Calculated properties

r²SCAN+rVV10 gives CrNi5 in F-43m (remark: not the ground state) a DOS within ~0.2 eV of E$_{F}$ of 1.323 states/eV per atom, an electron spin polarization in an energy window around E$_{F}$ of -32.22 % and a maximum local spin moment of 3.302 μB.
PBEsol+SOC gives TaVRu2 in P4/mmm a DOS within ~0.2 eV of E$_{F}$ of 1.536 states/eV per atom.
OFR2 gives Sr$_{2}$Sc in R$\bar{3}$m, rhombohedral a DOS within ~0.2 eV of E$_{F}$ of 2.353 states/eV per atom and a mean carrier speed at the Fermi energy of 1.276 10⁵ m/s.
DFT (LDA) gives MoCo2B4 in Immm a DOS within ~0.2 eV of E$_{F}$ of 0.267 states/eV per atom.
HSE12s gives CaTi$_{2}$Ir$_{2}$ in I4/mmm, tetragonal a DOS within ~0.2 eV of E$_{F}$ of 0.592 states/eV per atom.
rMS-RPBEl gives Pd$_{8}$TeS in P$\bar{4}$, tetragonal a DOS within ~0.2 eV of E$_{F}$ of 0.477 states/eV per atom.
optB88-vdW gives CaZr$_{2}$Pt$_{3}$ in P4/mmm, tetragonal a DOS within ~0.2 eV of E$_{F}$ of 0.748 states/eV per atom.
DFT-r2SCAN predicts that Cu$_{3}$GeS$_{4}$ in I$\bar{4}$2m, tetragonal has a DOS within ~0.2 eV of E$_{F}$ of 0.574 states/eV per atom.
r²SCAN+SOC predicts that Lu$_{3}$N$_{2}$ in P$\bar{3}$m1, trigonal (on the lattice of Sc3N2) has a DOS within ~0.2 eV of E$_{F}$ of 0.250 states/eV per atom.
DFT (LDA) predicts that HfPtAgCu in I$\bar{4}$m2, tetragonal has a DOS within ~0.2 eV of E$_{F}$ of 0.488 states/eV per atom and a mean carrier speed at the Fermi energy of 2.998 10⁵ m/s.
MS-B86bl predicts that ZrNi$_{4}$Zn in F$\bar{4}$3m, cubic has a DOS within ~0.2 eV of E$_{F}$ of 0.627 states/eV per atom.
As measured, LaCo2P2 (tetragonal, I4/mmm) at ambient pressure has an ordered moment of 0.4 μB (for Co). DFT-PBEsol gives ThCr2Si2-type LaCo2P2 in I4/mmm (at 2 GPa) a DOS within ~0.2 eV of E$_{F}$ of 0.762 states/eV per atom, an electron spin polarization in an energy window around E$_{F}$ of 33.18 % and a maximum local spin moment of 0.289 μB.
TM predicts that ScCu$_{4}$Cd in F$\bar{4}$3m, cubic (on the lattice of ScCu4In) has a DOS within ~0.2 eV of E$_{F}$ of 0.505 states/eV per atom.
DFT-HSE06 gives Sn$_{5}$Ge$_{2}$Si$_{3}$ in Imm2, orthorhombic (-0.8% biaxial strain in the (100) plane) a DOS within ~0.2 eV of E$_{F}$ of 0.031 states/eV per atom, an energy relative to the unstrained structure of 1.499 meV atom⁻¹ and a mean in-plane stress (negative in compression) of -1.079 GPa.
DFT (LDA) gives NiAu in P4/nmm a DOS within ~0.2 eV of E$_{F}$ of 1.156 states/eV per atom, a mean carrier speed at the Fermi energy of 2.200 10⁵ m/s, an electron spin polarization in an energy window around E$_{F}$ of -56.32 % and a maximum local spin moment of 0.430 μB.
N12-SX predicts that PtTe in R-3m has a DOS within ~0.2 eV of E$_{F}$ of 0.376 states/eV per atom and a mean carrier speed at the Fermi energy of 9.539 10⁵ m/s.